Q: What does PW91 give for trigonal SnSi4C5 (space group P3m1)?
A: The theoretical largest energy gap near the Fermi level is 0.886 eV and the theoretical energy gap between occupied and unoccupied states is 0.886 eV.

Task: estimate the PBE+D3(BJ) result for rhombohedral Ba2HF3 (space group R3m) (remark: doubtful).
Answer: mh* (harmonic average over directions) 5.438 m_e

Task: estimate the DFT-PBE result for the (101) surface of L10 FePt (space group P4/mmm) (8.7 Å film).
Answer: theoretical energy gap 0.00 eV

Task: estimate the DFT-PBEsol result for a sheet of WTe2.
Answer: IP 4.75 eV

As measured, WS2 (P63/mmc) has a volume of 17.68 Å³/atom (diffraction).
Task: estimate the rev-vdW-DF2 result for 2H-WS2.
Answer: V/N 18.0 Å³ per atom

Q: What does DFT-PBEsol give for a (100)-oriented surface of monoclinic TiVGeSi3 (space group C2) (4.1 Å thick)?
A: The surface energy is 1.79 J m-2.

Q: What does DFT-PBE give for a (101)-oriented surface of L10 AuAg (space group P4/mmm) (14.4 Å thick)?
A: The average nearest-neighbor distance is 2.906 Å, the slab thickness between the outermost nuclei is 12.03 Å and the minimum interatomic distance is 2.891 Å.

Q: What does DFT-PBE give for a (110)-oriented surface of thortveitite-type In2Si2O7 (5.2 Å thick)?
A: The conduction band minimum below the vacuum level is 5.23 eV.

Task: estimate the DFT-r2SCAN result for a neutral missing O atom (VO) (site 3 of 3) in tetragonal BaSrNb2O6 (space group P4/mmm) (30 atoms per supercell).
Answer: average DOS within approximately ±0.4 eV of the Fermi level 0.262 states/eV per atom

Q: What does DFT-PBE give for monoclinic In2Ga2P3As (space group Cm)?
A: The unit-cell parameter a is 7.082 Å, the cell parameter along the b axis is 4.091 Å, the c-axis length is 13.65 Å, the crystal density is 4.579 g/cc, the average nearest-neighbor distance is 2.464 Å and the average distance d_avg from Ga to the 4 nearest atoms is 2.450 Å.

Q: What does DFT-r2SCAN give for a (11-20)-oriented surface of trigonal Cd2SeTe (space group P3m1) (8.9 Å thick)?
A: The theoretical Eg^dir is 1.917 eV.

Task: estimate the DFT (LDA) result for a neutral Si vacancy (site 7 of 9) in GeSi9 (space group Cm) (30-atom cell) (remark: doubtful).
Answer: total magnetization of the cell 0.121 μB and highest spin moment of any atom 0.015 μB

Q: What does PET-MAD-S 1.6 (machine-learned potential) give for WMoC (space group P21/c)?
A: The wavenumber of the lowest-lying optical phonon at the Brillouin zone centre (negative if imaginary) is 96.51 cm-1.

Task: estimate the PBE+D3(BJ) result for neutral antisite S on the Sn sublattice (SSn) (next to 3 Se and 3 Te) in trigonal Sn2S2SeTe (space group P3m1) (24-atom supercell, -0.75% in-plane biaxial strain, (0001)-oriented in the ordered crystal's frame).
Answer: average DOS within approximately ±0.4 eV of the Fermi level 0.239 states/eV per atom

In experiments on GeSe (Pnma), the electron affinity is 4.27 eV (ionisation energy less the band gap).
Task: estimate the revPBE result for a two-dimensional (2D) nanosheet of α-GeSe (space group Pnma) (N = 3 layers).
Answer: conduction band minimum below the vacuum level 3.47 eV

Q: What does DFT-PBEsol give for a P-on-O substitution (PO) in tetragonal Bi2O2Te (space group I4/mmm) (P doping level: 25%)?
A: The unit-cell parameter a is 4.117 Å, the c-axis length is 12.80 Å, the doped-site bond distance d_avg, averaged over the 4 nearest neighbours is 2.584 Å and the relative change in volume per atom is 9.163 %.